Calculated properties

ZnCr2Te4 (Fd-3m) by r2SCAN meta-GGA -> volume per atom 26.5 Å3/atom
orthorhombic N3NiTi2V2 (Pmmn) by r2SCAN meta-GGA -> volume per atom 10.1 Å3/atom
Cs5BiH2 (Cmmm) by r2SCAN+rVV10 -> E_form -0.41 eV per atom
La2W2O7 (I41/a) by r2SCAN+U -> shear modulus G 78 GPa, modulus of elasticity in tension 206 GPa
rhombohedral CaIr3 (R3m) by r2SCAN meta-GGA -> E_form -0.37 eV per atom
Co2NiB2 (Cmmm), (131) surface by r2SCAN meta-GGA -> surface energy σ 2.38 J/m^2
tetragonal BeMn2 (332) (I4/mcm) by r2SCAN meta-GGA -> E_vac − EF 4.24 eV
orthorhombic O5PtZn3 (Pmma), NM calculation by r2SCAN meta-GGA -> mass density 7.68 g/cm^3, atomization energy per atom 4.01 eV per atom
orthorhombic Fe5GeZr (Pnma) by r2SCAN meta-GGA -> magnetic moment 1.62 μB/atom
monoclinic BiS4Te (C2), NM calculation by r2SCAN+rVV10 -> mass density 4.94 g/cm^3, atomization energy per atom 3.02 eV per atom
Hf2Ta2HgSi (F222), (001) surface by r2SCAN meta-GGA -> E_vac − EF 4.41 eV
triclinic Ba2Mo2N4Sn (P-1) by r2SCAN meta-GGA -> volume per atom 20.5 Å3/atom
monoclinic Hf2O7W (P2_1) by r2SCAN+rVV10 -> E_form -3.10 eV per atom
BiNbReO6 (R3) by HSE06 hybrid DFT -> calculated Eg 1.36 eV
monoclinic Cu2LaO4 (C2/c) by r2SCAN+U -> stabilization energy of the best altermagnetic state over the best non-altermagnetic state -0.9 meV per magnetic atom
trigonal GeNiTi (P3m1) by r2SCAN meta-GGA -> shear modulus G 91 GPa, modulus of elasticity in tension 230 GPa
trigonal BiFe3Sb2Ta3 (P3m1) by GGA-PBEsol -> magnetic moment 0.00 μB/atom
monoclinic Ga5Ge2 (C2/m) by r2SCAN meta-GGA -> E_form 0.04 eV per atom
tetragonal CuFeO2 (P4_12_12) by the RPA on the spins' coupling (on r2SCAN+U's orbitals) -> E_AFM − EFM (RPA) -237 meV per magnetic atom, exchange coupling J through a single anion (RPA) -59.2 meV
tetragonal NaSbZn (P4/nmm) by r2SCAN+rVV10 -> volume per atom 23.8 Å3/atom [experiment: volume = 24.61 Å³/atom (diffraction)]
trigonal IrSe6SnTe (P-3m1) by r2SCAN+rVV10 -> mass density 6.79 g/cm^3, formation energy with respect to competing phases 84 meV atom⁻¹, atomization energy per atom 3.53 eV per atom, electronic density of states at the Fermi level N(EF) 0.29 per eV per atom
tetragonal Fe4Ge2Tb (P4_2/mnm) by r2SCAN meta-GGA (remark: 4f moments left out) -> maximum atomic magnetic moment μ_max 2.69 Bohr magnetons, saturation magnetization 1.08 T, magnitude of the spin polarization at the Fermi level 31 %, ferromagnetic stabilization energy relative to the lowest competing magnetic order 40 meV per magnetic atom
orthorhombic N2O7V (Pbca), NM calculation by r2SCAN+U+rVV10 -> mass density 2.34 g/cm^3
hexagonal AlBe3N3 (P6_3/mmc) by r2SCAN meta-GGA -> mass density 3.17 g/cm^3, formation energy with respect to competing phases 76 meV atom⁻¹, atomization energy per atom 5.45 eV per atom